According to r²SCAN+rVV10, Fr2NaTlI6 (Fm-3m) has a mean atomic volume of 44.2 Å3/atom. According to r²SCAN+U+rVV10, MnI2·2H2O (C2/m) has a calculated direct gap Eg^dir of 3.68 eV and a calculated band gap including spin-orbit coupling of 3.59 eV. At the r2SCAN level, La3Si (Cmcm, no. 63) shows a net magnetic moment μ of 0.00 μ_B/atom. At the r2SCAN level, PtCoFeTa (Pmmm, no. 47) shows a Ta-5d N(EF) per eV per Ta atom of 0.21, a Fe-3d N(EF) per eV per Fe atom of 0.46, a Co-3d N(EF) per eV per Co atom of 0.27 and a Pt-5d N(EF) per eV per Pt atom of 0.084. According to r2SCAN, Pt2BaGe2 (C2/m, no. 12) has an imaginary part of the interband dielectric function at 3 eV of 10 and an imaginary part of the interband dielectric function at 5 eV of 6.2. At the r2SCAN level, Sc3SiTe2 (C2/m) shows a single-crystal elastic constant C46 of 14.0 GPa. According to r²SCAN+rVV10, SnAsN (P21/c, no. 14) has a Sn-5s N(EF) per eV per Sn atom of 0.10, a Sn-5p N(EF) per eV per Sn atom of 0.17, an As-4s N(EF) per eV per As atom of 0.022, an As-4p N(EF) per eV per As atom of 0.18 and a N-2p N(EF) per eV per N atom of 0.003. According to r2SCAN, GaNb2Hf (Cmcm, no. 63) has a mean atomic volume of 18.4 Å3/atom. Experimentally, NiCo (alloy, Fm-3m) has an ordered moment of 1.8 μB (for Co, neutron diffuse scattering). Experimentally, NiCo (Fm-3m) has an ordered moment of 0.6 μB (for Ni, neutron diffraction). At the r2SCAN level, NiCo (P4/nmm, no. 129) shows a Co local moment of 1.97 μ_B and a Ni local moment of 0.76 μ_B. At the r2SCAN level, GaIn4 (P4/nbm, no. 125) shows a principal EFG component Vzz at the In site of 2.22 ×10²¹ V/m², a ηQ(In) of 0.14, a magnitude of CQ(In) of 41.5 MHz, a highest nuclear quadrupole resonance frequency of indium of 6.90 MHz, a principal EFG component Vzz at the Ga site of 0.87 ×10²¹ V/m² and a ηQ(Ga) of 0.00. At the r²SCAN+rVV10 level, AcCe2Rb3S6 (C2/m, no. 12) shows an actinium 5f occupation number per atom of 0.4, an occupied Ac 5f band centre relative to the VBM of -2.75 eV, a sulfur 3p occupation number per atom of 4.9 and an occupied S 3p band centre relative to the VBM of -2.90 eV. According to r2SCAN, Zn2Au4Ca3 (C2/m, no. 12) has an average volume of calcium atoms by Bader partitioning of 14.0 Å3, an average volume of gold atoms by Bader partitioning of 30.0 Å3 and an average volume of zinc atoms by Bader partitioning of 17.5 Å3. At the r2SCAN level, Cd2Au10Ca5 (Cmce, no. 64) shows a D(EF) of 0.23 per eV per atom. According to HSE06, OsAlAcO6 (P312, no. 149) has a calculated direct gap Eg^dir of 1.56 eV. According to r²SCAN+rVV10, SrAs2S4 (P1, no. 1) has a K0 of 25 GPa. According to r2SCAN, AuNi2Si4 (R-3m, no. 166) has a single-crystal elastic constant C11 of 265 GPa, a single-crystal elastic constant C12 of 134 GPa, a single-crystal elastic constant C13 of 75.5 GPa, a single-crystal elastic constant C33 of 356 GPa, a single-crystal elastic constant C44 of 35.2 GPa and a single-crystal elastic constant C14 of -3.1 GPa. At the r2SCAN level, In3Y5 (P63/mcm, no. 193) shows an imaginary part of the interband dielectric function at 3 eV of 7.6 and an imaginary part of the interband dielectric function at 5 eV of 10. At the r2SCAN level, BiAu3Pd4 (I4/mmm, no. 139) shows a mean atomic volume of 17.2 Å3/atom. According to r2SCAN, Ga3Co4Ge (P4/mmm, no. 123) has a germanium 4s occupation number per atom of 1.3, a mean energy of the filled germanium 4s states measured from the Fermi level of -10.02 eV, a germanium 4p occupation number per atom of 2.9 and a mean energy of the filled germanium 4p states measured from the Fermi level of -5.19 eV. At the HSE06 level, Na2CO3·10H2O (Cc) shows a calculated direct gap Eg^dir of 6.35 eV and a calculated band gap including spin-orbit coupling of 6.35 eV. According to r²SCAN+U, VSr2O4 (Pna21, no. 33) has an average volume of strontium atoms by Bader partitioning of 16.7 Å3, an average volume of vanadium atoms by Bader partitioning of 8.1 Å3 and an average volume of oxygen atoms by Bader partitioning of 15.4 Å3. According to r2SCAN, In3Co28La18 (I4/mmm, no. 139) has a lanthanum 5d occupation number per atom of 2.4, a mean energy of the filled lanthanum 5d states measured from the Fermi level of -2.12 eV, a lanthanum 4f occupation number per atom of 0.2, a mean energy of the filled lanthanum 4f states measured from the Fermi level of -1.56 eV, a cobalt 3d occupation number per atom of 7.7 and a mean energy of the filled cobalt 3d states measured from the Fermi level of -2.45 eV. According to r2SCAN, Ca2Mg3Sn4 (Cmce) has a formation energy from the elements of -0.36 eV per atom. At the r2SCAN level, Sr2Rh5B4 (Fmmm) shows a σ_abs/V for a small spherical nanoparticle in water at λ = 400–700 nm of 19 μm²/μm³ and a σ_abs/V for a small spherical nanoparticle in water at λ = 700–1350 nm of 5.2 μm²/μm³.